PBEsol predicts that 2H-SiC (P63mc) (started as wurtzite) has a volume of 10.5 Å³/atom. In the lab, SiC (P63mc) shows a volume of 10.34 Å³/atom (diffraction).

PET-MAD-S 1.6 (machine-learned potential) predicts that tetragonal LuNi2Si2 (I4/mmm, #139) (biaxially strained by -3% in the (001) plane, cell otherwise fixed) has an energy relative to the unstrained cell of 24.22 meV/atom and a mean in-plane stress, positive in tension of -9.697 GPa.

PET-OMat-S (machine-learned potential) predicts that MnNi2Si (P4/mmm) has an energy relative to the Fm-3m order of 88.08 meV/atom.

MACE-MPA-0 (machine-learned potential) gives Mg2GeSnN4 (Pc) (+1% biaxial strain in the (001) plane) a volume of 13.5 Å³/atom.

PET-OMat-S (machine-learned potential) predicts that alpha-Cr2O3 (biaxially strained by +0.5% in the (11-20) plane) has a volume of 10.4 Å³/atom. Experiment gives unstrained Cr2O3 (R-3c) a volume of 9.64 Å³/atom (diffraction).

PBEsol predicts that tetragonal LuGe2TaO6 (P4/mmm, #123) (lattice parameters set to TiGe2TaO6 values) has a mean distance to the nearest neighbour of 2.064 Å and a mean distance from the Lu site to its 6 nearest neighbours of 1.989 Å.

PBEsol predicts that monoclinic Mo2Ti2Si3Ge (Pm, #6) (biaxially strained by -0.5% in the (001) plane) has a density of states within about 0.2 eV of the Fermi level of 0.464 states/eV per atom, an energy relative to the unstrained cell of 0.397 meV/atom and a mean in-plane stress, positive in tension of -0.973 GPa.

GFN1-xTB (tight binding) predicts that rhombohedral ordered Sn0.2Si0.8C (R3m, #160) (-1.6% strain applied along the [0001] axis) has a hole mass (harmonic mean over directions) of 1.254 m_e, an energy relative to the unstrained cell of 3.795 meV/atom and a uniaxial stress, positive in tension of -6.542 GPa.

PBE gives trigonal GaAlAsSb (P3m1, #156) (+2.4% strain applied along the [1-100] axis) an energy relative to the unstrained cell of 3.681 meV/atom and a uniaxial stress, positive in tension of 1.903 GPa.

LDA predicts that rhombohedral SnSSe (R3m, #160) has a density of states within about 0.2 eV of the Fermi level of 0.333 states/eV per atom and a mean Fermi velocity of 5.863 10⁵ m/s.

PBE gives rhombohedral RuCo2NiSi8 (R3m, #160) a density of states within about 0.4 eV of the Fermi level of 0.324 states/eV per atom.

PET-OMat-S (machine-learned potential) predicts that monoclinic InAlB2N4 (Pm, #6) (biaxially strained by +2% in the (010) plane) has an energy relative to the unstrained cell of 10.66 meV/atom and a mean in-plane stress, positive in tension of 7.841 GPa.

PBE+D2 gives alpha-TiNBr (Pmmn, #59) a volume of 18.4 Å³/atom. In experiments on TiNBr (Pmmn), the volume is 18.26 Å³/atom (diffraction).

GW (G0W0@PBE) predicts that trigonal ordered Sc0.5Al0.5N (P3m1, #156) has a computed smallest direct gap of 4.513 eV.

LDA predicts that hexagonal Co2Si (P63/mmc, #194) has an energy of formation of -0.52 eV/atom. In experiments on Co2Si (Pnma), the formation enthalpy is -0.399 eV/atom (298 K).

PBEsol gives orthorhombic VTaGe4 (Pmc21, #26) (+1% strain applied along the [001] axis) a volume of 15.9 Å³/atom.

LDA gives Mg2GeSiN4 (Pc) (+0.75% uniaxial strain along [100]) a longest distance from N to its first shell of neighbours of 2.099 Å and a mean transverse strain of -0.164 %.

LAK predicts that hexagonal La2Hg (P63/mmc, #194) (lattice parameters set to La2In values) has a density of states within about 0.2 eV of the Fermi level of 1.234 states/eV per atom.

SevenNet-0 (machine-learned potential) gives rhombohedral Zr2NO (R-3m, #166) a volume of 12.3 Å³/atom.

optB88-vdW gives tetragonal HfTiVN3 (I4mm, #107) (biaxially strained by +1% in the (001) plane, cell otherwise fixed) a density of states within about 0.2 eV of the Fermi level of 0.538 states/eV per atom.

r2SCAN predicts that γ′-GaNi3 has a volume of 11.1 Å³/atom.

PBEsol gives In3NP2 (Pm) (-1.6% biaxial strain in the (001) plane) an energy relative to the unstrained cell of 5.781 meV/atom and a mean in-plane stress, positive in tension of -2.627 GPa.

AM05 gives antifluorite Li2S (Fm-3m) (+1% biaxial strain in the (001) plane) a volume of 15.7 Å³/atom. When unstrained Li2S (Fm-3m) is measured, the volume is 15.62 Å³/atom (diffraction).

PET-MAD-S 1.6+D3(BJ) (machine-learned potential) predicts that rhombohedral ordered Ba0.25Sr0.75F2 (R-3m, #166) (biaxially strained by -0.5% in the (0001) plane) has an energy relative to the unstrained cell of 0.313 meV/atom and a mean in-plane stress, positive in tension of -0.587 GPa.

HSE03 predicts that orthorhombic Zr2SiGeO8 (Imm2, #44) has a computed band gap of 3.86 eV.

PBE+D3(BJ) gives GaAl2B3N6 (Amm2) (at 3 GPa) a longest distance from B to its first shell of neighbours of 1.669 Å and a change in volume of -7.283 %.

RPBE gives tetragonal ordered Sc0.6In0.4N (I4/mmm, #139) (biaxially strained by +1.5% in the (001) plane) an energy relative to the unstrained cell of 4.764 meV/atom and a mean in-plane stress, positive in tension of 4.095 GPa.

vdW-DF2 predicts that matlockite-type SrFCl (P4/nmm, #129) has a computed band gap of 5.84 eV.

rigid-ion Morse (force field) predicts that cubic Ni2SiO4 (Fd-3m, #227) (biaxially strained by -2.4% in the (111) plane) has a volume of 9.2 Å³/atom. In the lab, unstrained Ni2SiO4 (Fd-3m) shows a volume of 9.30 Å³/atom (293 K, diffraction).

PBEsol gives B2 CoSi a density of states within about 0.2 eV of the Fermi level of 0.917 states/eV per atom, a mean Fermi velocity of 2.605 10⁵ m/s, a spin polarisation near the Fermi level of -49.46 % and a largest spin moment on one atom of 0.427 μB.

LDA predicts that Ni2GeSi (Pmc21) (+3% biaxial strain in the (001) plane) has a longest distance from Ni to its first shell of neighbours of 2.838 Å and a strain normal to the (001) plane of -2.618 %.

MACE-MPA-0 (machine-learned potential) predicts that Ba3CaN2O (P4/mmm) has a bulk modulus of 49 GPa.